AlAsF$_6$ (R-3) by r2SCAN+rVV10 → density 3.80 g/cm³, energy above competing phases 181 meV/atom, cohesive energy 4.44 eV/atom
NaLaCr$_2$O$_4$ (P4/mmm) by r2SCAN+U → formation energy -2.44 eV per atom
Ni$_2$Pd$_4$Te (P4/mmm) by GGA-PBEsol → formation energy -0.05 eV per atom
LiCu$_2$NbS$_4$ (I-4), (001) surface by r²SCAN → surface energy 0.23 J/m²
Ru$_2$InSb$_5$ (P2$_1$) by r2SCAN+rVV10 → formation energy -0.20 eV per atom
Re$_2$C (P6$_3$mc) by r²SCAN → volume 11.6 Å³ per atom
Na$_3$Li$_2$Fe$_3$Zr$_2$Ti$_2$O$_{15}$ (P321) by HSE → calculated band gap 3.14 eV
chromium niobate (I4$_1$md) by r2SCAN+U → bulk modulus 224 GPa; vs experiment: CrNbO4 (alloy, P42/mnm): bulk modulus 180 GPa
TiSi$_2$O$_5$ (P1) by r2SCAN+U → volume 15.5 Å³ per atom
ScNbF$_7$ (C2/m) by r2SCAN+rVV10 → density 3.76 g/cm³, energy above competing phases 13 meV/atom, cohesive energy 5.62 eV/atom
WMo2N (C2/m) by r²SCAN → volume 12.9 Å³ per atom
Co$_4$NiIr$_5$ (Amm2), (001) surface by r²SCAN → surface energy 2.42 J/m²
GaAsSe (Pm) by r²SCAN → bulk modulus 28 GPa
Ni$_3$Pd$_4$Zn (P4/mmm) by r²SCAN (remark: the magnetic order is undecided) → magnetic moment 0.00 μB per atom
Hg$_2$AuInTe$_4$ (I-42m) by r2SCAN+rVV10 → shear modulus 14 GPa, Young's modulus 39 GPa
LiV$_5$O$_7$F (R3m) by r2SCAN+U → formation energy -2.52 eV per atom
CuNi4O5 (C2/m) by r2SCAN+U → volume 9.2 Å³ per atom
NiAuTe (C2/m), NSP calculation by r2SCAN+rVV10 → density 11.78 g/cm³, cohesive energy 3.85 eV/atom, states at Fermi level 0.48 per eV per atom
FeNi3Ge3As (Pm), (011) surface by r²SCAN → surface energy 1.24 J/m²
lanthanum oxyselenide (I4/mmm), (103) surface by r2SCAN+rVV10 → ionization energy 4.08 eV
Mn$_{13}$Ir$_7$ (P4/m) by r²SCAN → self-consistent anisotropy field in r2SCAN 27.5 T, self-consistent magnetic hardness κ in r2SCAN 5.32, self-consistent bound on the energy product in r2SCAN 47 kJ/m³, magnetisation μ0M in r2SCAN 0.49 T
Y$_2$Mo$_2$O$_7$ (I4$_1$/a), bands: r2scan, kelvin: 600 by r2SCAN+DMFT on the frontier bands at 600 K, paramagnetic → gap of the paramagnet by DMFT on the frontier bands 1.6 eV, lasting local moment by DMFT on the frontier bands 2 μB
chalcopyrite zinc silicon nitride by HSE → calculated band gap 4.59 eV
TaAs (P-6m2) by r²SCAN → density 12.24 g/cm³, energy above competing phases -53 meV/atom, cohesive energy 6.05 eV/atom, states at Fermi level 0.14 per eV per atom